First-principles data

Calculations on Sc3Ga2N5 (space group Immm) with DFT (PBEsol) (remark: without LO-TO splitting) yield a highest optical phonon frequency at Γ of 646 1/cm.
With DFT-LDA, we obtain for SrVO$_{2}$Se (space group P4/mmm, no. 123) (on the lattice of SrNbO2Se) (remark: doubtful) a spin polarisation near the Fermi level of 63.34 % and a largest on-site spin moment of 0.909 μ_B.
With DFT (PBEsol), we obtain for Fe$_{2}$CoPtNi$_{4}$ (space group Pmm2, no. 25) an E$_{f}$ of -0.10 eV/atom.
Calculations on MoSSe (space group P-3m1, no. 164) with DFT-LDA (remark: doubtful: it includes the strain energy of another functional's geometry) yield an energy difference ΔE with respect to the P3m1 ordered configuration of 3.363 meV per atom.
Calculations on NaScF$_{4}$ (sodium tetrafluoroscandate) (space group P-6, no. 174) (-1% biaxial strain in the (11-20) plane) with DFT (PBEsol) yield a V/N of 10.5 Å^3/atom. In experiments on unstrained NaScF4 (P31), the volume is 12.50 Å³/atom (293 K, diffraction).
Calculations on TiSiO$_{4}$ (titanium orthosilicate) (space group Pnc2, no. 30) (-2% biaxial strain in the (001) plane) with rigid-ion Morse (force field) (remark: doubtful: it relaxed to a cell whose proportions differ from the given one's by over 8%) yield a strain energy E$_{s}$ of 12.14 meV per atom and an avg. in-plane stress (+ = tension) of -9.989 GPa.
With PBE+D3(BJ), we obtain for 3R-molybdenum(IV) selenide (space group R3m, no. 160) (-0.75% biaxial strain in the (0001) plane) a V/N of 19.5 Å^3/atom.
With HSE06@PBE, we obtain for BaSr$_{2}$Cl$_{6}$ (space group P-6, no. 174) (-1.5% biaxial strain in the (0001) plane) a calculated energy gap of 6.03 eV.
With DFT (PBEsol), we obtain for a sheet of AgI a VBM depth below vacuum of 5.56 eV.
Calculations on Ge$_{7}$Si$_{5}$ (space group Cm, no. 8) (-3.6% biaxial strain in the (001) plane) with DFT (PBEsol) yield an avg. in-plane stress (+ = tension) of -6.438 GPa.
With PET-OMat-S (machine-learned potential), we obtain for HfTi3O8 (space group Cmmm) (+1.5% uniaxial strain along [010]) a V/N of 11.3 Å^3/atom.
Calculations on GeSiO4 (space group F-43m) with MACE-MPA-0 (machine-learned potential) yield a Hill-averaged shear modulus G$_{H}$ of 42.27 GPa, a Young's modulus (Voigt–Reuss–Hill average) of 114.3 GPa, a C$_{11}$ of 158.3 GPa, a C$_{12}$ of 113.1 GPa, a C$_{44}$ of 64.23 GPa and a ν$_{VRH}$ of 0.351.
Calculations on PbSiP$_{2}$ (space group R3m, no. 160) (at 4 GPa) with rVV10 yield a change in cell volume of -9.703 %.
Calculations on NaCl (table salt) (on the lattice of NaBr) with DFT (PBEsol) yield a static dielectric constant κ of 12.0. In the lab, unstrained NaCl (halite, Fm-3m) shows a static permittivity of 5.9 (100 Hz to 10 MHz).
Calculations on SnC (tin monocarbide) (space group P6$_{3}$mc, no. 186) (-3% uniaxial strain along [1-100]) with WC yield a direction-averaged hole mass m$_{h}$ (harmonic mean) of 0.205 m0, a strain energy E$_{s}$ of 10.51 meV per atom and a uniaxial stress (tension positive) of -6.814 GPa.
With DFT (PBE), we obtain for MnO$_{2}$ (manganese(IV) oxide) (space group P4$_{2}$nm, no. 102) (-3% biaxial strain in the (001) plane, other dimensions held) an electron effective mass of 1.22 m0.